NaInTe$_2$ (sodium indium telluride) (space group I$\bar{4}$2d); r2SCAN+rVV10; bulk modulus: 20 GPa
FeNiB2 (space group Pmc21); GGA-PBE; bulk modulus: 291 GPa
SrSiAs$_2$ (space group I$\bar{4}$2d); r2SCAN+rVV10; bulk modulus: 53 GPa
Ir$_2$BiSbS$_2$ (space group P2$_1$); r2SCAN+rVV10; bulk modulus: 152 GPa
InSc$_2$Cl$_4$F$_3$ (space group P2/m); r2SCAN+rVV10; bulk modulus: 33 GPa
LiYbSn intermetallic (space group P6$_3$/mmc); r2SCAN meta-GGA; bulk modulus: 42 GPa
Zr$_2$Sb (zirconium antimonide) (space group I4/mmm); GGA-PBE; bulk modulus: 107 GPa
Nb$_2$N$_3$ (niobium nitride) (space group Pnma); GGA-PBE; bulk modulus: 305 GPa [measured: bulk modulus = 300 GPa (compression in a diamond anvil cell)]
LaCeNi$_2$P$_2$ (lanthanum cerium nickel phosphide) (space group P$\bar{3}$m1); r2SCAN meta-GGA; bulk modulus: 110 GPa
epsilon-iron monosilicide, no spin; r2SCAN meta-GGA; bulk modulus: 244 GPa [measured: FeSi (P213): bulk modulus = 168.9 GPa (ultrasonic interferometry with synchrotron X-rays)]
ZrPd$_2$Cd intermetallic (space group Fm$\bar{3}$m); r2SCAN meta-GGA; bulk modulus: 147 GPa
RbAs (rubidium arsenide) (space group P2$_1$2$_1$2$_1$); r2SCAN+rVV10; bulk modulus: 18 GPa
thorium oxide telluride (space group P4/nmm); r2SCAN+rVV10; bulk modulus: 86 GPa
LiPtGe$_4$ (lithium platinum germanide) (space group I4/mcm), no spin; r2SCAN meta-GGA; bulk modulus: 81 GPa
NiBeB (nickel beryllium boride) (space group F$\bar{4}$3m); GGA-PBE; bulk modulus: 188 GPa
Al$_2$TlAsO$_6$ (space group Cmcm); r2SCAN+rVV10; bulk modulus: 84 GPa
MnCuGe (manganese copper germanide) (space group Cmcm); r2SCAN meta-GGA; bulk modulus: 97 GPa
calcite lutetium orthoborate (space group R$\bar{3}$c); r2SCAN meta-GGA; bulk modulus: 160 GPa
NaCs$_2$SbF$_6$ (space group Fm$\bar{3}$m); r2SCAN+rVV10; bulk modulus: 42 GPa
LuOsIrB$_2$ (lutetium osmium iridium boride) (space group C2/c); r2SCAN meta-GGA; bulk modulus: 210 GPa
Ti$_3$Zr$_3$B$_2$S$_4$ (space group P3m1); r2SCAN meta-GGA; bulk modulus: 152 GPa
RbTlPbO$_2$ (rubidium thallium lead oxide) (space group C2/m); r2SCAN+rVV10; bulk modulus: 33 GPa
Sc$_2$BaOF$_6$ (space group Amm2); r2SCAN meta-GGA; bulk modulus: 99 GPa
BaPd$_2$Si$_2$ (barium palladium silicide) (space group I4/mmm); r2SCAN meta-GGA; bulk modulus: 55 GPa